CdB2CSn [Ima2, no. 46], at 9 GPa by TPSS => D(E) averaged from about 0.2 eV below to about 0.2 eV above EF 0.316 states/eV per atom
Ta3WC4 [C2/c, no. 15] by PET-MAD-S 1.6 (machine-learned potential) => bulk elastic modulus 279 GPa
PtPd5Ge2Si [Pm, no. 6] by LAK => D(E) averaged from about 0.2 eV below to about 0.2 eV above EF 0.207 states/eV per atom
Ti3VO8 [Cm], -0.5% biaxial strain in the (001) plane by PBE => cell length a 10.36 Å, lattice constant b 3.799 Å, cell length c 7.549 Å, ρ 3.874 g/cm^3, average nearest-neighbor distance ⟨dNN⟩ 1.888 Å, shortest Ti–neighbor distance in the first coordination shell 1.858 Å
Co3PdTe4 [P2/m, no. 10], -3.6% biaxial strain in the (100) plane by MACE-MPA-0 (machine-learned potential) => mean atomic volume 18.3 Å³ per atom
ordered Ga0.5Al0.5Sb0.75As0.25 [R3m, no. 160], +1% biaxial strain in the (11-20) plane by PBE => cell length a 4.361 Å, cell length c 42.43 Å, ρ 4.551 g/cm^3, average nearest-neighbor distance ⟨dNN⟩ 2.624 Å, shortest Ga–neighbor distance in the first coordination shell 2.514 Å, distance from gallium to the furthest atom in its first coordination sphere 2.700 Å
SrCaVO4 [I4mm, no. 107] by r²SCAN => calculated energy band gap 0.00 eV
MoGa [Cmcm, no. 63] by r²SCAN => mean atomic volume 15.0 Å³ per atom
Zn2Ge3Pb3O8 [P4mm, no. 99] by LDA => calculated minimum direct energy gap 0.681 eV
Na2O [Fm-3m], +2.4% biaxial strain in the (110) plane by PBE => lowest optical-branch frequency at the BZ center (negative for an imaginary mode) 216.0 cm⁻¹, relative permittivity εr (electronic contribution, averaged over directions) 3.322, directionally averaged long-wavelength refractive index 1.823
ordered Ba0.5Sr0.5HfO3 [P4/mmm, no. 123], -1% uniaxial strain along [110] by rev-vdW-DF2 (remark: doubtful: the cells may differ in a second way, such as a distortion that only some of them made, so their differences needn't come from the stated change) => calculated energy band gap 3.57 eV
CdI2-type magnesium iodide [P-3m1, no. 164], -1.2% biaxial strain in the (0001) plane by PBE+D3(BJ) => mean atomic volume 32.9 Å³ per atom; vs experimental value: unstrained MgI2 (P-3m1): volume = 34.18 Å³/atom (150 K, diffraction)
Fe6PtAg [P4/mmm, no. 123] by vdW-DF-cx (remark: doubtful: it includes the strain energy of another functional's geometry) => formation enthalpy 0.17 eV/atom
lead nickel tungstate (Pb2NiWO6) [Fm-3m, no. 225], +2% uniaxial strain along [001] by r²SCAN => me* 2.12 mₑ
MnFePt6 [P4/mmm, no. 123], +1% uniaxial strain along [110] by PET-OMat-S (machine-learned potential) => strain energy per atom 0.923 meV/atom, uniaxial stress σ (positive in tension) 1.934 GPa
AlB2N3 [Cmc2_1, no. 36], at 16 GPa by r²SCAN => mean atomic volume 6.9 Å³ per atom
In3Al2GaSe6, freestanding sheet, +0.75% biaxial strain in its plane by PBE0@PBE (remark: doubtful) => IP 7.00 eV
CaCu5 [P6/mmm, no. 191] by LAK => D(E) averaged from about 0.2 eV below to about 0.2 eV above EF 0.405 states/eV per atom
W2MoO9 [Cmmm, no. 65], -2.25% biaxial strain in the (001) plane, other dimensions held by r²SCAN => calculated energy band gap 0.59 eV
Si2CGe [R3m, no. 160], -3% uniaxial strain along [0001] by PET-OMat-S (machine-learned potential) => strain energy per atom 8.090 meV/atom, uniaxial stress σ (positive in tension) -5.771 GPa
BaCd2Sb2 [P-3m1] by r²SCAN => lowest optical-branch frequency at the BZ center (negative for an imaginary mode) 41.62 cm⁻¹
In2GaP3 [Imm2, no. 44] by GW (G0W0@PBEsol) => calculated energy band gap 1.68 eV
PdMg3 [Pm-3m, no. 221] by PBEsol => ρ 4.153 g/cm^3, average nearest-neighbor distance ⟨dNN⟩ 2.938 Å, cell length a 4.154 Å, mean distance between the magnesium site and the 12 closest atoms 2.938 Å
Sn2PtS6 [P-3m1] by LDA => mean atomic volume 19.8 Å³ per atom
ordered Si0.5Sn0.5 [P6_3mc, no. 186] by SevenNet-0 (machine-learned potential) => formation enthalpy 0.16 eV/atom
ordered In0.5Ga0.5P0.5Sb0.5 [P3m1, no. 156], -2% biaxial strain in the (0001) plane by PBE => cell length a 4.188 Å, cell length c 7.242 Å, ρ 5.092 g/cm^3, average nearest-neighbor distance ⟨dNN⟩ 2.571 Å, shortest Sb–neighbor distance in the first coordination shell 2.698 Å, distance from antimony to the furthest atom in its first coordination sphere 2.751 Å
ZnBi2TiO6 [P4/mmm] by SevenNet-0 (machine-learned potential) => mean atomic volume 12.4 Å³ per atom
GeSi9C2 [Pm], +2% uniaxial strain along [100] by PBEsol => D(E) averaged from about 0.4 eV below to about 0.4 eV above EF 0.112 states/eV per atom, strain energy per atom 2.733 meV/atom, uniaxial stress σ (positive in tension) 2.917 GPa
SrMn2O5 [C2] by PBE+U => mean atomic volume 11.8 Å³ per atom
lanthanum aluminum oxide (LaAlO3) [Imma, no. 74] by LDA => hole effective mass (harmonic mean over directions) 1.559 mₑ
zinc-blende aluminium phosphide by PBE+D3(BJ) => mean atomic volume 20.2 Å³ per atom
ordered Hg0.5Zn0.5Se [P3m1, no. 156] by r²SCAN (remark: without LO-TO splitting) => ω_max(Γ) 208 cm⁻¹